## Ti2InC MAX phase
LAK results
C33: 258 GPa
C44: 90.7 GPa
C66: 118 GPa

## KTaO3 in Pm-3m
optB86b-vdW results
C33: 444 GPa
C44: 100 GPa
C66: 100 GPa
observed: C44 = 109 GPa (cubic, single crystal, 298 K)

## BaMnF4 in Cmc21
BLYP results
C33: 69.2 GPa
C44: 15.1 GPa
C66: 18.6 GPa

## A15 V3Ge in Pm-3n
MS2 results
C33: 327 GPa
C44: 53.5 GPa
C66: 53.5 GPa
observed: C44 = 69.8 GPa (at room temperature, by ultrasonic pulses, on a single crystal)